Simulation summary

Compound	Symmetry	System	expt.	Theory	Remark	Result
NO2Ti6(11-20) surface	No. 162	10.2 Å film	-	GGA-PBEsol	-	mean density of states in a window of roughly ±0.2 eV centred on E_F 1.095 states/eV per atom
Fe2Pd8Pt	No. 12	-	-	EAM (force field)	-	average volume per atom 14.2 Å^3/atom
Al2GaSb3	No. 9	tellurium-for-antimony substitution (TeSb) (site 1 of 3), 4.17% Te	-	EV93	-	calculated width of the largest electronic gap close to E_F 1.161 eV; calculated electronic gap between occupied and empty levels 0.000 eV
S4Sc3	No. 2	-	-	r2SCAN meta-GGA	-	lattice parameter a 3.680 angstrom; lattice parameter b 6.379 angstrom; c-axis length 6.400 angstrom
AuBa2Pd4Sn3	No. 21	antimony-for-tin substitution (SbSn) (5-fold site), 1 in 9	-	r2SCAN meta-GGA	-	substitution energy E_sub -0.43 eV
γ′-Ni3Al	Pm-3m	Mg substituting for Ni, 1 in 24	-	GGA-PBEsol	-	substitution energy E_sub 0.63 eV
tetragonal AlPt3	No. 127	-	a = 5.465, c = 7.804 Å (GaPt3 type, powder XRD with LaB6 standard)	r2SCAN meta-GGA	-	lattice parameter a 5.480 angstrom; c-axis length 7.857 angstrom
AgSnMnTe3	P21/m	(010) surface, 8.1 Å film	-	r2SCAN meta-GGA	-	mean density of states in a window of roughly ±0.2 eV centred on E_F 0.302 states/eV per atom; spin polarisation near the Fermi level 96.89 %; largest on-site spin moment 4.013 μB
Cu2CdO4	Fd-3m	-	-	SevenNet-l3i5 (machine-learned potential)	-	polycrystalline shear modulus in the Voigt-Reuss-Hill approximation 20.41 GPa; Young's modulus E in the Hill approximation 58.38 GPa; elastic tensor component C11 145.9 GPa; elastic tensor component C12 135.8 GPa; elastic tensor component C44 46.62 GPa; frequency of the highest optical mode at Γ in the computed cell 575.7 cm⁻¹
Sn2NiF6	P-3	(10-10) surface, 20.3 Å film	-	r2SCAN meta-GGA	-	largest on-site spin moment 1.751 μB
AgAu2In(100) surface	No. 119	8.2 Å film	-	HSEsol+SOC	-	calculated E_gap 0.00 eV
BaInP	-	(100) slab, about 8 Å thick (on the ordered crystal's own axes), with Sr for the outermost Ba	-	HSEsol	-	calculated E_gap 0.00 eV
MnS2Se2Y2	No. 74	-	-	GGA-PBEsol	-	net magnetization 0.71 μB/atom
InNi6V	No. 123	neutral interstitial nitrogen atom (N_i), 32-atom cell, from the pure elements	-	HSE06 hybrid DFT	doubtful: it includes the strain energy of another functional's geometry	formation energy 0.45 eV
CZr3	No. 166	-	-	PET-MAD-S 1.6 (machine-learned potential)	-	frequency of the lowest Γ-point optical mode (negative values denote imaginary frequencies) 65.06 cm⁻¹
nickel disulfide	No. 58	-	-	r2SCAN+rVV10	-	mean density of states in a window of roughly ±0.2 eV centred on E_F 0.753 states/eV per atom